First-principles data

RPBE gives TaVCN in P3m1 (remark: doubtful: it includes the strain energy of another functional's geometry) a ΔEf of -0.51 eV/atom.
DFT (PBEsol) gives NbTiSr2O6 in P4/mmm (biaxial ε∥ = +1.6%, (110) plane) an εzz (z normal to the (110) plane) of -0.820 %.
r2SCAN meta-GGA predicts that Al2O3 in R3m ((0001) in-plane biaxial strain of +1.5%, no out-of-plane cell relaxation) has a wavenumber of the lowest-lying optical phonon at the Brillouin zone centre (negative if imaginary) of 223.8 cm-1.
DFT-LDA gives VSi2 in I4/mmm (on the lattice of WSi2) a DOS near EF (about ±0.2 eV) of 0.431 states/eV per atom and an average Fermi velocity of 4.853 10⁵ m/s.
DFT (PBEsol) gives CdZnSe2 in P3m1 (at 4 GPa) a calculated minimum vertical band gap of 0.787 eV. Experiment gives CdZnSe2 (alloy, F-43m) at ambient pressure a band gap of 2.1 eV (experimental value quoted from Adachi's 2009 compilation).
optB88-vdW predicts that AuCoSn8 in C222 has a mean atomic volume of 24.6 Å³/atom.
DFT-LDA predicts that a 2D sheet of VSSe has a max. atomic spin moment ms of 0.404 Bohr magnetons.
GLLB-SC predicts that Ga2B2N3As in Pmm2 (under an applied pressure of 2 GPa) has a calculated band gap Eg of 2.32 eV.